Calculated properties

crystal & symmetry & system & method & remark & highest Γ-point phonon frequency [cm⁻¹] & experimental value \\
\hline
Mg2W3O8 & P63mc & - & r2SCAN & doubtful: the cells may differ in a second way, such as a distortion that only some of them made, so their differences needn't come from the stated change; without LO-TO splitting & 855 & - \\
Ru5Ag3 & Amm2 & - & MACE-MPA-0 (machine-learned potential) & without LO-TO splitting & 203 & - \\
CrB-type CaSi & Cmcm & -3% uniaxial strain along [100] & HSE06 & without LO-TO splitting & 386 & CaSi (Cmcm): highest zone-centre phonon = 355.9 cm⁻¹ (film, micro-Raman at room temperature) \\
Zr2MoPd & P4/mmm & on the lattice of Ta2MoPd & PET-MAD-S 1.6 (machine-learned potential) & without LO-TO splitting & 251 & - \\
trigonal MoNbSe$_3$Te & P3m1 & - & r²SCAN+D3(BJ) & without LO-TO splitting & 310 & - \\
orthorhombic CdFr$_2$Te$_2$ & Ibam & - & r2SCAN & without LO-TO splitting & 149 & - \\
tetragonal CuZnTiHf & P4mm & - & PET-OMat-S (machine-learned potential) & without LO-TO splitting & 247 & - \\
trigonal Nb$_2$HfSi$_2$C$_5$ & P3m1 & - & HSE06 & without LO-TO splitting & 797 & - \\
YScAl2N4 & P2/m & - & PBEsol & without LO-TO splitting & 677 & - \\
trigonal In$_2$ScN$_3$ & P$\bar{3}$m1 & - & PET-OMat-S+D3(BJ) (machine-learned potential) & without LO-TO splitting & 575 & - \\
hexagonal AuLaSb & P6$_3$mc & - & MACE-MPA-0 (machine-learned potential) & without LO-TO splitting & 141 & - \\
tetragonal WSrO$_4$ & - & -1.5% uniaxial strain along [110] & r2SCAN & without LO-TO splitting & 935 & unstrained WSrO4 (I41/a): highest zone-centre phonon = 921 cm⁻¹ (room-temperature Raman scattering) \\
orthorhombic OsAs$_4$ & C222$_1$ & - & PET-OMat-S (machine-learned potential) & without LO-TO splitting & 283 & - \\
BaCdSe2 & P63/mmc & - & HSE12+SOC & without LO-TO splitting & 183 & - \\
hexagonal Sn$_2$Al$_3$CuCa$_3$ & P$\bar{6}$2m & - & PET-OMAD-S (machine-learned potential) & without LO-TO splitting & 302 & - \\
monoclinic InCu$_5$ & C2/m & -1.5% biaxial strain in the (001) plane & PET-OMat-S (machine-learned potential) & without LO-TO splitting & 228 & - \\
tetragonal AlInZn$_2$Pd$_2$Ti$_2$ & P$\bar{4}$m2 & - & PBEsol & without LO-TO splitting & 296 & - \\
K2SiCl6 & Fm-3m & - & PET-OMat-S (machine-learned potential) & without LO-TO splitting & 397 & - \\
AlN & R3m & - & PBEsol & without LO-TO splitting & 844 & AlN (F-43m): highest zone-centre phonon = 646 cm⁻¹ (film, infrared spectroscopic ellipsometry) \\
tetragonal Zr$_2$N$_2$O & I4/mmm & - & r2SCAN & without LO-TO splitting & 760 & - \\
monoclinic GaIn$_3$Se$_2$S$_2$ & Cm & at 1.5 GPa & r²SCAN+D3(BJ) & without LO-TO splitting & 299 & - \\
Ba2GeTe4 & P21/m & - & PET-OMat-S (machine-learned potential) & without LO-TO splitting & 221 & - \\
monoclinic TaBiPbBaO$_6$ & Cm & - & SevenNet-0 (machine-learned potential) & without LO-TO splitting & 742 & - \\
tetragonal PbSi$_7$C$_8$ & P$\bar{4}$m2 & - & r2SCAN & without LO-TO splitting & 924 & - \\
rhombohedral AlB$_3$N$_3$As & R3m & - & PBEsol & without LO-TO splitting & 1154 & - \\
tetragonal GaZnMg$_2$Ba & I4mm & - & PBEsol & without LO-TO splitting & 222 & - \\
cubic Ir$_3$Ni & Pm$\bar{3}$m & - & LDA & without LO-TO splitting & 210 & - \\
Ra2LaAsO6 & Fm-3m & - & PET-MAD-S 1.6 (machine-learned potential) & without LO-TO splitting & 644 & - \\
trigonal Sc$_2$CH$_2$ & P$\bar{3}$m1 & +1% biaxial strain in the (0001) plane, other dimensions held & r2SCAN & without LO-TO splitting & 1152 & - \\
AlB3As4 & R3m & at 4 GPa & r2SCAN & without LO-TO splitting & 706 & - \\
rhombohedral GaCoBa$_2$ & R3m & +0.5% uniaxial strain along [11-20] & PBEsol & without LO-TO splitting & 200 & - \\
tetragonal YC$_2$ & I4/mmm & - & HSE06 & without LO-TO splitting & 1720 & - \\